Q: What does LDA give for MoBr4 in C2/m (+0.8% uniaxial strain along [001])?
A: The largest local magnetic moment (spin contribution) is 0.000 μ_B.

Q: What does rVV10 give for C8H19AlCl2N2 in P21?
A: The theoretical minimum vertical band gap is 3.843 eV.

Q: What does PBEsol give for HfNb3O8 in R-3m (+2% biaxial strain in the (0001) plane, other dimensions held)?
A: The average DOS within approximately ±0.4 eV of the Fermi level is 0.652 states/eV per atom, the E(ε) − E(0) is 15.24 meV per atom and the ⟨σ_∥⟩ (tension positive) is 11.40 GPa.

Task: estimate the r2SCAN result for gamma-MoNi₃ (+1.2% biaxial strain in the (010) plane).
Answer: a 4.248 Å, cell parameter along the b axis 4.935 Å, c lattice constant 4.472 Å, mass density 9.636 g/cm3, ⟨d_NN⟩ 2.462 Å and minimum distance from Ni to its nearest neighbors 2.455 Å
In the lab, MoNi3 (Pmmn) shows a = 4.228, b = 5.064, c = 4.448 Å (diffraction, on the paper's own axes).

Task: estimate the HSE06 result for As2 Cd1 Co1 Mg1 O8 in P1 (+1.6% biaxial strain in the (001) plane, other dimensions held).
Answer: theoretical band gap 3.31 eV

Task: estimate the PBEsol result for CrPd6In in P4/mmm (+0.5% uniaxial strain along [100]).
Answer: volume 14.9 A^3/atom

Task: estimate the TASK result for Co3 Fe1 Sc2 in R-3m (+1.6% biaxial strain in the (0001) plane).
Answer: average DOS within approximately ±0.2 eV of the Fermi level 0.627 states/eV per atom, near-E_F spin polarization -58.75 % and largest local magnetic moment (spin contribution) 2.676 μ_B

Q: What does PBEsol give for Fe4 Mn4 Ni1 in I4/mmm?
A: The mass density is 8.709 g/cm3, the ⟨d_NN⟩ is 2.362 Å, the a is 8.183 Å, the c lattice constant is 2.858 Å and the average nearest-neighbor distance at the 8-coordinate Ni site is 2.442 Å.

Task: estimate the HSE06 result for orthorhombic ZnGeN2 in Pna21 (+1.5% uniaxial strain along [100]).
Answer: theoretical minimum vertical band gap 3.225 eV
When unstrained ZnGeN2 (Pna21) is measured, the band gap is 3.2 eV.

Task: estimate the HSE06 result for Ag2 Ba1 O3 Se1 Si1 in Cmm2 (+2% biaxial strain in the (100) plane, other dimensions held).
Answer: theoretical band gap 1.19 eV

Q: What does sX-LDA give for As2 S3 in P-1?
A: The theoretical minimum vertical band gap is 2.613 eV.
In experiments on As2 S3 (phase not stated), the smallest direct gap is 2.9 eV (single crystal, optical absorption and reflectivity).

Q: What does PBEsol give for Ge1 Ir3 La4 in Pmm2 (at 1.5 GPa)?
A: The average DOS within approximately ±0.2 eV of the Fermi level is 0.570 states/eV per atom.